First-principles data

tetragonal BeSb2Si (I-42d, tetragonal) by Boltzmann equation in r²SCAN+rVV10 => fraction of the phonon thermal conductivity carried by interband tunneling at 300 K (r2SCAN BTE) 0.15 %, ratio of maximum to minimum directional lattice thermal conductivity at 300 K from the Boltzmann transport equation with the r2SCAN functional 1.07, minimum over directions of the lattice thermal conductivity κ_l at 300 K from r2SCAN Boltzmann transport 76.96 W/(m K), average phonon linewidth-to-frequency ratio at 300 K from the Boltzmann transport equation with r2SCAN 0.15 %, average lattice thermal conductivity at 300 K (r2SCAN+rVV10) 80.4 W/(m K)
La6MgIn (P-6m2) by r²SCAN => ρ 6.03 g cm⁻³, decomposition energy (negative if stable) 18 meV atom⁻¹, energy of cohesion 3.68 eV atom⁻¹, D(E_F) 1.16 per eV per atom
tetragonal As2BaHg2 (I41/amd, tetragonal), temperature: 300, mass of: As, mass: 209.0 by Boltzmann equation in r²SCAN, with As's mass set to 209 => directionally averaged κ_L at 300 K from the r2SCAN phonon BTE with one element's mass altered 1.50 W/(m K), lattice thermal conductivity along the most conductive direction at 300 K (BTE, r2SCAN, atomic mass of one element changed) 1.84 W/(m K), lowest directional κ_L at 300 K (r2SCAN, phonon BTE, mass of one element altered) 0.82 W/(m K), ratio of maximum to minimum directional lattice thermal conductivity at 300 K from the Boltzmann transport equation with r2SCAN and an altered atomic mass for one element 2.24, isotopically pure average lattice thermal conductivity at 300 K (r2SCAN, BTE, one element's mass changed) 1.51 W/(m K), mean relative phonon linewidth at 300 K (BTE, r2SCAN, one element's mass changed) 2.35 %
monoclinic BC2Pr2 (C2/m, monoclinic) by r²SCAN => smallest principal value of the phonon-limited resistivity tensor at 300 K 16.34 uOhm cm, maximum-to-minimum directional resistivity ratio 2.19, phonon contribution to the resistivity at 77 K (Ziman formula, r2SCAN meta-GGA) 3.32 uOhm cm, r2SCAN relative temperature coefficient of the electron-phonon resistivity, d(ln ρ)/dT, at 300 K 0.407 % per K, Drude momentum relaxation time at T = 300 K calculated with r²SCAN 11.1 fs, intraband plasma energy at the r2SCAN level 4.18 eV
hexagonal BaRbSb (P63/mmc, hexagonal) by r²SCAN+rVV10 => modulus of rigidity 16 GPa, Young's modulus (Y) 40 GPa
orthorhombic Cd3MnO4 (Cmmm, orthorhombic) by r²SCAN+U => largest site-resolved magnetic moment 4.32 μB, magnetic polarization J 0.00 T, magnitude of the spin polarisation of the Fermi-level density of states 0.00 %, energy by which FM order is favored over the best competing order -12 meV per magnetic atom
monoclinic MoO6Sr3 (P21/c, monoclinic) by r²SCAN => ΔE_f -2.86 eV atom⁻¹
tetragonal InNTh2 (P4/nmm, tetragonal), spin-orbit: if heavy by Eliashberg theory (on r²SCAN's linear response, with PBEsol's spin-orbit correction) => intrinsic coherence length ξ_0 (r²SCAN, SOC-corrected where applicable) 2495 nm, electron–phonon coupling constant times mean square phonon energy (r2SCAN, including any spin–orbit correction) 212 meV²
CuAu-ordered CuInS2 by r²SCAN => ΔE_f -0.64 eV atom⁻¹; vs measured: CuInS2 (I-42d): formation enthalpy = -221.7 kJ/mol
CaMgO6Si2 diopside by r²SCAN => mean atomic volume 11.0 Å³/atom; vs measured: volume = 10.97 Å³/atom (diffraction)
orthorhombic Ag2AuPSe4 (Pmn21, orthorhombic), (120) surface by r²SCAN (remark: perhaps lowered by a distortion) => γ_surf 0.18 J/m^2
triclinic Ca2O10Si2TiZr (P-1, triclinic), (110) surface by r²SCAN => γ_surf 0.85 J/m^2
Y2AlSi (Amm2) by PBEsol => modulus of rigidity 54 GPa, Young's modulus (Y) 133 GPa
trigonal As2Na2Th (P-3m1, trigonal) by HSE06 with spin-orbit coupling where it matters, averaged at 300 K => average effective mass of holes with the HSE06 hybrid functional 0.58 m₀
rhombohedral Sb2SnZn (R32, rhombohedral) by r²SCAN => mean atomic volume 39.5 Å³/atom
Ba2PbBi2 (Immm) by r²SCAN+rVV10 => incompressibility 36 GPa